Calculated properties

[PBE] Co2Cu2AlGaAs2 [Pm, no. 6], +2.4% biaxial strain in the (100) plane: volume per atom = 14.4 Å³ per atom
[HSE06] sulvanite Cu3TaS4, on the lattice of Cu3TaSe4: calculated direct band gap = 3.491 eV
[Tersoff (force field)] R8 Ge, -1.5% biaxial strain in the (11-20) plane (remark: doubtful): avg. in-plane stress (+ = tension) = -3.882 GPa
[PBEsol] WSSe, ultrathin sheet, -1% biaxial strain in its plane: hole effective mass (harmonic mean over directions) = 0.478 m0, energy difference ΔE with respect to the unstrained lattice = 3.445 meV/atom, avg. in-plane σ2D (tension > 0) = -1.757 N/m
[PBE] fluorite-type PtSn2: volume per atom = 23.9 Å³ per atom; vs experimental value: volume = 22.25 Å³/atom (diffraction)
[PBEsol] Ta2MoVC4 [C2/m], +2% biaxial strain in the (001) plane: electronic DOS in a window of about ±0.2 eV centered on the Fermi energy = 0.415 states/eV per atom, energy difference ΔE with respect to the unstrained lattice = 16.08 meV/atom, avg. in-plane stress (+ = tension) = 12.79 GPa
[EAM (force field)] L12 Au3Cu, -1% uniaxial strain along [001]: lowest optical phonon frequency at Γ (imaginary shown as negative) = 82.43 1/cm
[RPBE] L12 PdCu3 [Pm-3m] (remark: without LO-TO splitting): highest-frequency Γ mode without LO–TO splitting = 222 1/cm
[MACE-MPA-0 (machine-learned potential)] Cr2ZrTiN4 [Pmm2, no. 25], +0.5% uniaxial strain along [010]: energy difference ΔE with respect to the unstrained lattice = 0.242 meV/atom, uniaxial stress (tension positive) = 1.596 GPa
[PBE+D3(BJ)] CdI2-type HfSe2, -4.5% biaxial strain in the (0001) plane: perpendicular strain ε⊥ along the (0001) normal = 1.839 %
[mBJ] Ag3Cu5O4 [C2, no. 5]: electron effective mass = 1.44 m0
[PBE] PdAg3 [I4/mmm, no. 139], +1.5% uniaxial strain along [001]: electronic DOS in a window of about ±0.2 eV centered on the Fermi energy = 0.298 states/eV per atom, average electron speed at the Fermi level = 9.873 10⁵ m/s, energy difference ΔE with respect to the unstrained lattice = 0.624 meV/atom, uniaxial stress (tension positive) = 0.785 GPa
[LDA] PbZnSeTe [Pmm2, no. 25]: volume per atom = 28.0 Å³ per atom
[PET-OMat-S (machine-learned potential)] SiGe [P63/mmc] (remark: doubtful: it relaxed to a cell whose proportions differ from the given one's by over 8%): volume per atom = 18.4 Å³ per atom
[HSE06@PBE] In3GaAl2N6 [Cm, no. 8], -1% uniaxial strain along [100]: calculated electronic band gap = 1.82 eV
[PBE0@PBE] WS2 [P63/mmc, no. 194], +1.2% biaxial strain in the (0001) plane: calculated electronic band gap = 1.98 eV; vs experimental value: WS2 (layered van der Waals crystal, P63/mmc): band gap = 1.4 eV (300 K, ionic liquid-gated ambipolar transistor transfer curves)